First-principles data

Zr4RhCu intermetallic (space group Cmmm) was studied in r2SCAN, where its enthalpy of formation equals -0.38 eV per atom.
HfTiInAl (space group P4mm) was studied in PBEsol+DMFT, where its largest persistent d-electron local moment in the paramagnet equals 0.371 Bohr magnetons, its maximum short-time (τ = 0) d-shell moment equals 1.673 Bohr magnetons and its m*/m_band equals 1.229.
Cu4NiAg intermetallic (space group Amm2) was studied in r2SCAN, where its electronic density of states near the Fermi level (within about 0.4 eV) equals 0.420 states/eV per atom.
trigonal BaSi2 (space group P-3m1) was studied in PBEsol, where its reflectance at 589 nm equals 43.90 %, its optical constant n at 589 nm equals 3.191, its imaginary refractive index (589 nm) equals 2.277, its optical constant n at 193 nm equals 0.989 and its imaginary refractive index (193 nm) equals 2.239.
RuCo intermetallic (space group Pmma) was studied in PET-OMat-S (machine-learned potential), where its mean atomic volume equals 12.1 A^3/atom.
Within LDA, purple plague (AuAl2) (space group Fm-3m) (remark: doubtful: it includes the strain energy of another functional's geometry) is found to have an enthalpy of formation of -0.45 eV per atom. In experiments on it, the formation enthalpy is -30.2 kcal/mol (298 K).
Ni2CuAuSn8 intermetallic (space group P4/mmm) (superlattice, 2/2 stacking) was studied in MACE-MPA-0 (machine-learned potential), where its enthalpy of formation equals -0.10 eV per atom.
Sc3GeS2 (space group Immm) was studied in SevenNet-0 (machine-learned potential), where its VRH shear modulus G equals 29.42 GPa, its Young's modulus E in the Hill approximation equals 79.08 GPa, its Poisson's ratio (Voigt–Reuss–Hill average) equals 0.344, its vL (polycrystal) equals 5.585 km s⁻¹, its polycrystalline shear wave velocity equals 2.724 km s⁻¹ and its ΘD (elastic) equals 341.7 K.
Mg2Cd2CoCu3 intermetallic (space group P4/mmm) (superlattice, 2/2 stacking) was studied in r2SCAN (remark: doubtful), where its bulk elastic modulus equals 84 GPa.
Within GAM, Ni2Pd3Au intermetallic (space group Cmmm) (remark: doubtful: it includes the strain energy of another functional's geometry) is found to have an enthalpy of formation of 0.10 eV per atom.
Within HSE06, PbFCl-type NdSF is found to have a net spin moment of 1.00 μ_B/atom.
full-Heusler MnCo2Ge was studied in MGGAC, where its net spin moment equals 1.26 μ_B/atom. When it is measured, the saturation moment per atom is 1.25 μB (polycrystal, 4.2 K, magnetisation at 70 kOe).
LaAgO3 (space group Ama2) was studied in MACE-MPA-0 (machine-learned potential), where its mean atomic volume equals 15.3 A^3/atom.
FeCoPt6 (space group Fm-3m) (1 + 1 superlattice) was studied in WC, where its net spin moment equals 0.87 μ_B/atom.
Within LAK, V2RuPt (space group Pmmm) (1 + 1 superlattice) is found to have an enthalpy of formation of -0.40 eV per atom.
Within LDA, Sr3NBi (space group P63/mmc) is found to have a mean atomic volume of 27.5 A^3/atom.
CdHfPd2 intermetallic (space group Fm-3m) was studied in r2SCAN, where its enthalpy of formation equals -0.62 eV per atom.
NbCoNi4 intermetallic (space group F-43m) was studied in PET-OMat-S (machine-learned potential), where its Poisson's ratio (Voigt–Reuss–Hill average) equals 0.291, its vL (polycrystal) equals 6.221 km s⁻¹, its polycrystalline shear wave velocity equals 3.375 km s⁻¹ and its ΘD (elastic) equals 489.9 K.
Within rSCAN, LiHg2InS4 (space group I-4) is found to have a hole effective mass mh* harmonically averaged over directions of 0.527 m0.
YLu (space group P-6m2) (1 + 1 superlattice) was studied in r2SCAN, where its mean atomic volume equals 31.4 A^3/atom.
Within rMS-RPBEl, VIrNiSi3 (vanadium iridium nickel silicide) (space group R3m) (remark: doubtful: it includes the strain energy of another functional's geometry) is found to have an enthalpy of formation of -0.43 eV per atom.
Within PBEsol, BaCaMg4Sb4 (barium calcium magnesium antimonide) (space group Cmmm) (superlattice, 1/1 stacking) is found to have an enthalpy of formation of -0.65 eV per atom.
Pt2AuZn (space group P4/mmm) was studied in HSE06, where its ΘD (elastic) equals 242.0 K.
Within r2SCAN, In2SeS (space group P4/mmm) (superlattice, 1/1 stacking) is found to have a density ρ of 5.940 g/cm3, a mean nearest-neighbor separation of 2.874 Å, an a-axis length of 4.065 Å, a unit-cell edge length c of 5.763 Å, an average bond length from Se to its 6 closest atoms of 2.877 Å and an average bond length from S to its 6 closest atoms of 2.877 Å.